skutterudite LaOs4Sb12: calculated and measured properties

Lattice constant a
- experiment: 9.303 Å (X-ray diffraction)
- calculated, r2SCAN0: 9.284 Å
- calculated, LDA: 9.25 Å
- calculated, PBE0: 9.307 Å
- calculated, HSE06+D3: 9.18 Å
- calculated, GGA-PBEsol: 9.307 Å
- calculated, revPBE+D3: 9.267 Å
- calculated, r²SCAN: 9.367 Å
- calculated, vdW-DF2: 9.757 Å
- calculated, BLYP: 9.626 Å
- calculated, revPBE: 9.468 Å
- calculated, optB88-vdW: 9.443 Å
- calculated, BEEF-vdW: 9.479 Å
- calculated, HSE: 9.31 Å
- calculated, GGA-PBE: 9.427 Å

Debye temperature
- experiment: 270 K (single crystal, calorimetric, relaxation calorimetry)
- calculated, GGA-PBE: 271 K
- calculated, BEEF-vdW: 265 K
- calculated, vdW-DF2: 245 K
- calculated, r2SCAN+D3: 293 K
- calculated, HSE: 299 K
- calculated, rVV10: 262 K
- calculated, r2SCAN+rVV10: 292 K
- calculated, r2SCANh: 300 K
- calculated, SCAN: 290 K
- calculated, r2SCAN0: 304 K
- calculated, LDA: 284 K
- calculated, r²SCAN: 290 K
- calculated, GGA-PBEsol: 279 K
- calculated, rev-vdW-DF2: 272 K

Band gap
- experiment: 0 eV (a metal, no gap)
- calculated, r2SCAN+rVV10: 0.00 eV
- calculated, LDA: 0.00 eV
- calculated, GGA-PBE: 0.00 eV
- calculated, r²SCAN: 0.00 eV
- calculated, AM05: 0.00 eV
- calculated, LDA (VWN): 0.00 eV
- calculated, PBEsol+U: 0.00 eV
- calculated, r2SCAN+SOC: 0.00 eV